1. Pr2Te4O11 (space group C2/c, no. 15): r2SCAN+D4 mean atomic volume 15.4 A^3/atom; vs measured: volume = 15.30 Å³/atom (diffraction)
2. HoVO4 (space group I41/amd): PBE+D3 mean atomic volume 13.2 A^3/atom; vs measured: volume = 12.98 Å³/atom (diffraction)
3. Na2MnGe2Se6 (space group I4/mcm, no. 140): r2SCAN+rVV10 mean atomic volume 25.9 A^3/atom; vs measured: volume = 26.19 Å³/atom (153 K, diffraction)
4. CoS2 (space group Pa-3, no. 205): HSEsol mean atomic volume 14.0 A^3/atom; vs measured: volume = 14.16 Å³/atom (295 K, diffraction)